rhombohedral copper indium aluminum oxide Cu2InAlO4 in R-3m was studied in SevenNet-0 (machine-learned potential), where its elastic stiffness c44 equals 17.03 GPa, its Voigt-Reuss-Hill Poisson ratio ν_VRH equals 0.376, its polycrystalline longitudinal sound velocity equals 5.759 km s⁻¹, its isotropic aggregate VS equals 2.567 km s⁻¹ and its Debye temperature from elastic constants equals 375.1 K. Within PET-MAD-S 1.6 (machine-learned potential), trigonal scandium indium aluminum nitride Sc2In3AlN6 in P3m1 is found to have an elastic stiffness c44 of 111.3 GPa and a Voigt-Reuss-Hill Poisson ratio ν_VRH of 0.253. hexagonal Y3FeCu intermetallic in P63/m was studied in MACE-MPA-0 (machine-learned potential), where its elastic stiffness c44 equals 20.84 GPa, its Γ-point frequency of the computational cell's topmost phonon branch equals 329.4 cm-1, its ΔH_mix relative to Y3Cu2 (P63/m) and Y3Fe2 (P63/m) equals 23.55 meV/atom, its Voigt-Reuss-Hill Poisson ratio ν_VRH equals 0.335, its polycrystalline longitudinal sound velocity equals 3.675 km s⁻¹ and its isotropic aggregate VS equals 1.833 km s⁻¹. hexagonal lanthanum lutetium rhodium boride LaLuRh6B4 in P6/mmm was studied in SevenNet-0 (machine-learned potential), where its elastic stiffness c44 equals 71.85 GPa, its Γ-point frequency of the computational cell's topmost phonon branch equals 565.8 cm-1, its ΔH_mix relative to LaRh3B2 (P6/mmm) and LuRh3B2 (P6/mmm) equals 3.708 meV/atom, its Voigt-Reuss-Hill Poisson ratio ν_VRH equals 0.352, its polycrystalline longitudinal sound velocity equals 5.365 km s⁻¹ and its isotropic aggregate VS equals 2.564 km s⁻¹. Within MACE-MPA-0 (machine-learned potential), rhombohedral sodium lithium niobium nitride NaLi3Nb4N8 in R-3m is found to have an elastic stiffness c44 of 48.52 GPa, a Γ-point frequency of the computational cell's topmost phonon branch of 645.3 cm-1, a Voigt-Reuss-Hill Poisson ratio ν_VRH of 0.238, a polycrystalline longitudinal sound velocity of 7.057 km s⁻¹, an isotropic aggregate VS of 4.136 km s⁻¹ and a Debye temperature from elastic constants of 611.0 K. MoGeSi in I4mm was studied in PET-OMAD-S (machine-learned potential), where its elastic stiffness c44 equals 143.2 GPa. Within GGA-PBE, tetragonal potassium pentafluoroaluminate in P4/mmm is found to have an elastic stiffness c44 of 15.60 GPa, a Voigt-Reuss-Hill Poisson ratio ν_VRH of 0.267, a polycrystalline longitudinal sound velocity of 4.773 km s⁻¹, an isotropic aggregate VS of 2.689 km s⁻¹ and a Debye temperature from elastic constants of 348.6 K. Fe4CoNi2 in R-3m was studied in MEAM (force field), where its elastic stiffness c44 equals 57.41 GPa. Within PET-OMAD-S (machine-learned potential), trigonal Ta2Nb2BC in P-3m1 is found to have an elastic stiffness c44 of 61.36 GPa, a Voigt-Reuss-Hill Poisson ratio ν_VRH of 0.320, a polycrystalline longitudinal sound velocity of 5.208 km s⁻¹, an isotropic aggregate VS of 2.681 km s⁻¹ and a Debye temperature from elastic constants of 370.2 K. trigonal copper iron selenide in P3m1 was studied in MACE-MPA-0 (machine-learned potential), where its elastic stiffness c44 equals 11.93 GPa, its Voigt-Reuss-Hill Poisson ratio ν_VRH equals 0.404, its polycrystalline longitudinal sound velocity equals 3.605 km s⁻¹, its isotropic aggregate VS equals 1.445 km s⁻¹ and its Debye temperature from elastic constants equals 175.5 K. Within PET-OMat-S (machine-learned potential), CaMoS2Cl in I-4m2 is found to have an elastic stiffness c44 of 8.95 GPa, a Voigt-Reuss-Hill Poisson ratio ν_VRH of 0.372, a polycrystalline longitudinal sound velocity of 4.943 km s⁻¹, an isotropic aggregate VS of 2.231 km s⁻¹ and a Debye temperature from elastic constants of 257.6 K. Within PET-OMat-S (machine-learned potential), rhombohedral Hf3Si3N8 in R3 is found to have an elastic stiffness c44 of 85.22 GPa, a Voigt-Reuss-Hill Poisson ratio ν_VRH of 0.292, a polycrystalline longitudinal sound velocity of 6.016 km s⁻¹, an isotropic aggregate VS of 3.262 km s⁻¹ and a Debye temperature from elastic constants of 475.3 K. ZrSiC2 in R3m was studied in SevenNet-l3i5 (machine-learned potential), where its elastic stiffness c44 equals 27.21 GPa, its Voigt-Reuss-Hill Poisson ratio ν_VRH equals 0.348, its polycrystalline longitudinal sound velocity equals 7.148 km s⁻¹, its isotropic aggregate VS equals 3.449 km s⁻¹ and its Debye temperature from elastic constants equals 480.0 K. Experiment gives GaN (P63mc) a C44 of 105 GPa (298 K), a Poisson's ratio of 0.255 (isotropic average of measured elastic constants), a longitudinal speed of sound of 7.799 km/s (single crystal, average of measured single-crystal elastic constants), a transverse speed of sound of 4.44 km/s (from the single-crystal elastic constants) and a Debye temperature of 600 K (298 K). wurtzite gallium nitride in P63mc was studied in GGA-PBEsol, where its elastic stiffness c44 equals 91.43 GPa, its Voigt-Reuss-Hill Poisson ratio ν_VRH equals 0.261, its polycrystalline longitudinal sound velocity equals 7.364 km s⁻¹, its isotropic aggregate VS equals 4.187 km s⁻¹ and its Debye temperature from elastic constants equals 616.2 K. Within PET-MAD-S 1.6 (machine-learned potential), MgTiB4 in P6/mmm is found to have an elastic stiffness c44 of 104.7 GPa. In experiments on LiNbO3 (R3c), the C44 is 60 GPa (single crystal, constant field), the Poisson's ratio is 0.25, the longitudinal speed of sound is 7340 m/s (single crystal, along transducer thickness), the transverse speed of sound is 3.57 km/s and the Debye temperature is 560 K (calorimetric, approximate; same value from elastic constants). Within GGA-PBE, rhombohedral lithium niobate in R3c is found to have an elastic stiffness c44 of 45.43 GPa, a Voigt-Reuss-Hill Poisson ratio ν_VRH of 0.274, a polycrystalline longitudinal sound velocity of 6.256 km s⁻¹, an isotropic aggregate VS of 3.490 km s⁻¹ and a Debye temperature from elastic constants of 521.8 K.